Simulation summary

As measured, ZnSiAs2 (I-42d) at ambient pressure has a = 5.61, c = 10.88 Å. As measured, ZnSiAs2 (chalcopyrite, I-42d) at ambient pressure has a density of 4.7 g/cm³. r2SCAN gives chalcopyrite zinc silicon arsenide (space group I-42d) (under an applied pressure of 1 GPa) an a-axis lattice constant of 5.582 Å, a lattice parameter c of 10.88 Å, a ρ of 4.766 g/cm³, a mean NN distance of 2.377 Å, a shortest Si nearest-neighbour distance of 2.357 Å and a longest center-to-vertex distance in the Si coordination polyhedron of 2.357 Å. PBEsol gives Sc4AsSb2Bi (space group P2/m) ((001) plane strained biaxially by -3.6%, remaining dimensions unchanged) (remark: without LO-TO splitting) a highest-frequency Γ mode without LO–TO splitting of 285 cm-1.